When Nb2V2CN3 [Cmmm] is calculated with DFT-LDA (remark: doubtful: it includes the strain energy of another functional's geometry), the ΔE_f is -1.33 eV/atom.

We ran PBEsol+U on Ba2NiO4 [Fd-3m] and found that its net magnetization is 0.57 μB/atom.

When Pt2ZnGe2 [P-3m1] is calculated with HISS+SOC, the electronic DOS in a window of about ±0.2 eV centered on the Fermi energy is 0.194 states/eV per atom.

When carbon disulphide (CS2) [P42/mnm] (at 4.5 GPa) is calculated with rVV10, the lowest zone-center optical phonon frequency (negative if imaginary) is 91.82 cm⁻¹.

We ran HSE06 hybrid DFT on SnCd2HgS4 [I-42m] and found that its theoretical minimum direct band gap is 2.256 eV and its median optical transition energy is 5.720 eV.

We ran MACE-MPA-0 (machine-learned potential) on RhNi3Pd2 [P4/mmm] and found that its G_VRH is 80.04 GPa, its isotropic Young's modulus in the Voigt–Reuss–Hill (VRH) scheme is 210.1 GPa, its C11 is 304.7 GPa, its C12 is 103.3 GPa, its C13 is 158.9 GPa and its C33 is 231.4 GPa.

We ran BEEF-vdW on Sr2CuO3 [Immm] (-1.5% biaxial strain in the (100) plane) and found that its volume is 14.9 Å³/atom. When unstrained Sr2CuO3 (Immm) is measured, the volume is 14.54 Å³/atom (diffraction).

When CdGaBiTe [R3m] is calculated with HSE06 hybrid DFT, the theoretical bandgap energy is 0.00 eV.

We ran vdW-DF3-opt1 on NbMoRuPt [F-43m] and found that its volume is 15.4 Å³/atom.

When PdCu4Ag [F-43m] is calculated with HSE06 hybrid DFT (remark: doubtful: it includes the strain energy of another functional's geometry), the ΔE_f is -0.03 eV/atom.

We ran GW (G₀W₀@PBE) on Cu2GaInO4 [P-3m1] and found that its theoretical minimum direct band gap is 2.274 eV.

We ran rVV10 on C2H3AgClN [P21/m] (at 0.5 GPa) and found that its volume is 13.1 Å³/atom.

We ran DFT (PBEsol) on VW2 [P21/m] and found that its volume is 14.8 Å³/atom.

We ran HSE06 hybrid DFT on Ni2Al3 [P-3m1] (on the lattice of Rh2Al3) and found that its C33 is 185.8 GPa, its C44 is 74.25 GPa, its Poisson's ratio from the Hill-averaged bulk and shear moduli is 0.161, its speed of sound (longitudinal, polycrystalline) is 6.409 km s⁻¹, its v_t (polycrystal) is 4.074 km s⁻¹ and its θ_D from elastic constants is 538.9 K.

We ran r2SCAN+rVV10 on lead(II) selenide (PbSe) [I-43m] and found that its theoretical minimum direct band gap is 2.244 eV. In the lab, PbSe (rocksalt, Fm-3m) shows a smallest direct gap of 0.29 eV (300 K).

We ran r2SCAN meta-GGA on Ti5In2 [C2/m] (-3% uniaxial strain along [001], other dimensions held) and found that its electronic DOS in a window of about ±0.2 eV centered on the Fermi energy is 0.872 states/eV per atom, its energy relative to the unstrained structure is 10.53 meV per atom and its σ (uniaxial, tension positive) is -5.746 GPa.